Zr4Al2C5 in #164 was studied in isotropic Eliashberg theory in r²SCAN, where its isotropic Eliashberg T_c (r2SCAN) equals 18.7 K. Within isotropic Eliashberg theory in r²SCAN, ScTi4ZnB4N in #47 is found to have an isotropic Eliashberg T_c (r2SCAN) of 0.0 K. ThHg2 in P63/mmc was studied in isotropic Eliashberg theory in r²SCAN, where its isotropic Eliashberg T_c (r2SCAN) equals 0.0 K. Within isotropic Eliashberg theory in r²SCAN, BaAu in Cmcm is found to have an isotropic Eliashberg T_c (r2SCAN) of 0.1 K. LaNiGa2 in C2/m was studied in isotropic Eliashberg theory in r²SCAN, where its isotropic Eliashberg T_c (r2SCAN) equals 4.7 K. Ti2TaMoC4 in P2/m was studied in isotropic Eliashberg theory in r²SCAN, where its isotropic Eliashberg T_c (r2SCAN) equals 8.9 K. Sc3TcC4 in #71 was studied in isotropic Eliashberg theory in r²SCAN, where its isotropic Eliashberg T_c (r2SCAN) equals 0.4 K. Within isotropic Eliashberg theory in r²SCAN, Ra8Hg4Sn3Bi in #221 is found to have an isotropic Eliashberg T_c (r2SCAN) of 0.0 K. HfTa3Ir4Sn4 in #215 was studied in isotropic Eliashberg theory in r²SCAN, where its isotropic Eliashberg T_c (r2SCAN) equals 0.4 K. Within isotropic Eliashberg theory in r²SCAN, Li2Sc2MgTi2B12 in #160 is found to have an isotropic Eliashberg T_c (r2SCAN) of 0.4 K. Measurements on ZrN (Fm-3m) find a superconducting temperature of 10.7 K (NaCl structure, approximate). rock-salt zirconium nitride was studied in isotropic Eliashberg theory in r²SCAN, where its isotropic Eliashberg T_c (r2SCAN) equals 13.6 K. Within isotropic Eliashberg theory in r²SCAN, HfZr2Pd in #63 is found to have an isotropic Eliashberg T_c (r2SCAN) of 4.4 K. Within isotropic Eliashberg theory in r²SCAN, Na2Ta3S6 in #155 is found to have an isotropic Eliashberg T_c (r2SCAN) of 0.8 K. TiNb2C3 in #164 was studied in isotropic Eliashberg theory in r²SCAN, where its isotropic Eliashberg T_c (r2SCAN) equals 9.3 K. Within isotropic Eliashberg theory in r²SCAN, LiLaMg2 in #129 is found to have an isotropic Eliashberg T_c (r2SCAN) of 0.0 K. Within isotropic Eliashberg theory in r²SCAN, CuAl3 in #123 is found to have an isotropic Eliashberg T_c (r2SCAN) of 0.0 K. Ti2Pt9Sn in #164 was studied in isotropic Eliashberg theory in r²SCAN, where its isotropic Eliashberg T_c (r2SCAN) equals 0.0 K. Within isotropic Eliashberg theory in r²SCAN, DyCu2Si2 in #139 is found to have an isotropic Eliashberg T_c (r2SCAN) of 0.0 K. Within isotropic Eliashberg theory in r²SCAN, Zr3Ti2Ir3 in #193 is found to have an isotropic Eliashberg T_c (r2SCAN) of 2.9 K. Within isotropic Eliashberg theory in r²SCAN, Na2Mg2N in #166 is found to have an isotropic Eliashberg T_c (r2SCAN) of 0.0 K. HfTeS in #164 was studied in isotropic Eliashberg theory in r²SCAN, where its isotropic Eliashberg T_c (r2SCAN) equals 0.0 K. Bi2Ta3S6 in #193 was studied in isotropic Eliashberg theory in r²SCAN, where its isotropic Eliashberg T_c (r2SCAN) equals 1.6 K. Experiment gives ScTc2 (P63/mmc) a superconducting temperature of 10.9 K. Within isotropic Eliashberg theory in r²SCAN, C14 Laves phase ScTc2 in P63/mmc is found to have an isotropic Eliashberg T_c (r2SCAN) of 18.4 K. InSnBi2 in P-4m2 was studied in isotropic Eliashberg theory in r²SCAN, where its isotropic Eliashberg T_c (r2SCAN) equals 0.1 K. Co3BeSi4 in R-3m was studied in isotropic Eliashberg theory in r²SCAN, where its isotropic Eliashberg T_c (r2SCAN) equals 0.4 K. ScHf3N4 in #166 was studied in isotropic Eliashberg theory in r²SCAN, where its isotropic Eliashberg T_c (r2SCAN) equals 7.2 K. Within isotropic Eliashberg theory in r²SCAN, Ni3PtSi4 in #11 is found to have an isotropic Eliashberg T_c (r2SCAN) of 0.0 K. La3Ni in #62 was studied in isotropic Eliashberg theory in r²SCAN, where its isotropic Eliashberg T_c (r2SCAN) equals 3.9 K. CaYAl6 in #123 was studied in isotropic Eliashberg theory in r²SCAN, where its isotropic Eliashberg T_c (r2SCAN) equals 0.1 K. Within isotropic Eliashberg theory in r²SCAN, Hf6CO in P-31c is found to have an isotropic Eliashberg T_c (r2SCAN) of 0.0 K. Sc3Si5 in #189 was studied in isotropic Eliashberg theory in r²SCAN, where its isotropic Eliashberg T_c (r2SCAN) equals 2.0 K. NaMo3N4 in R3m was studied in isotropic Eliashberg theory in r²SCAN, where its isotropic Eliashberg T_c (r2SCAN) equals 3.5 K.